{"compound": "SrPtSn", "space_group": "P213", "method": "LDA", "computed bandgap energy [eV]": 0.0}
{"compound": "Fe8Ag", "space_group": "I4/mmm", "system": "-1.2% biaxial strain in the (001) plane", "method": "r²SCAN", "density of states within about 0.2 eV of the Fermi energy [states/eV per atom]": 0.622, "near-EF spin polarization [%]": -60.02, "maximum spin magnetic moment on a single atom [μ_B]": 2.741}
{"compound": "arsenopyrite-type rhodium diantimonide", "expt.": "a = 6.616, b = 6.56, c = 6.686 Å (powder, on the paper's own axes), density = 9 g/cm³ (X-ray)", "method": "r²SCAN", "a-axis lattice constant [Å]": 6.656, "cell parameter along the b axis [Å]": 6.604, "unit cell dimension c [Å]": 6.735, "calculated density [g/cm3]": 8.659, "avg. NN distance rNN [Å]": 2.627, "lattice parameter β (conventional cell) [deg]": 116.2}
{"compound": "Cd3Zn5Se4Te4", "space_group": "R3m", "method": "Stillinger-Weber (force field)", "remark": "without LO-TO splitting", "maximum zone-center phonon frequency (no LO-TO splitting) [cm⁻¹]": 310}
{"compound": "Y-Rh-Au-In compound Y₃Rh₂AuIn₃", "space_group": "No. 189", "method": "r2SCAN+rVV10", "density of states within about 0.2 eV of the Fermi energy [states/eV per atom]": 0.603}
{"compound": "Mg₈SeTe₇", "space_group": "No. 25", "system": "+1.5% strain applied along the [010] axis", "method": "HSE06", "a-axis lattice constant [Å]": 4.530, "cell parameter along the b axis [Å]": 9.197, "unit cell dimension c [Å]": 12.63, "calculated density [g/cm3]": 3.680, "avg. NN distance rNN [Å]": 2.749, "shortest Se nearest-neighbour distance [Å]": 2.621}
{"compound": "Zr-Pt compound Zr₅Pt₃", "space_group": "No. 115", "method": "EAM (force field)", "elastic stiffness c11 [GPa]": 215.2, "elastic stiffness c12 [GPa]": 75.37, "elastic stiffness c13 [GPa]": 87.51, "elastic stiffness c33 [GPa]": 230.8, "elastic stiffness c44 [GPa]": 7.26}
{"compound": "Ge4STe3", "space_group": "R3m", "method": "GGA-PBEsol", "GH [GPa]": 29.70, "E_VRH [GPa]": 73.17, "elastic stiffness c11 [GPa]": 93.95, "elastic stiffness c12 [GPa]": 22.29, "elastic stiffness c13 [GPa]": 33.23, "elastic stiffness c33 [GPa]": 53.50}
{"compound": "CsKCu2C4", "space_group": "P4/mmm", "method": "M08-HX", "computed bandgap energy [eV]": 5.0}
{"compound": "KMgBiI6", "space_group": "P312", "system": "at 3 GPa", "method": "HSE06", "electron effective mass m* [m_e]": 0.64}
{"compound": "Hf-Nb-In compound HfNb₂In", "space_group": "No. 123", "method": "PET-OMat-S (machine-learned potential)", "remark": "without LO-TO splitting", "maximum zone-center phonon frequency (no LO-TO splitting) [cm⁻¹]": 201}
{"compound": "rubidium cadmium germanide (Rb₂CdGe)", "space_group": "No. 63", "method": "vdW-DF", "remark": "doubtful: it includes the strain energy of another functional's geometry", "ΔHf [eV/atom]": -0.3}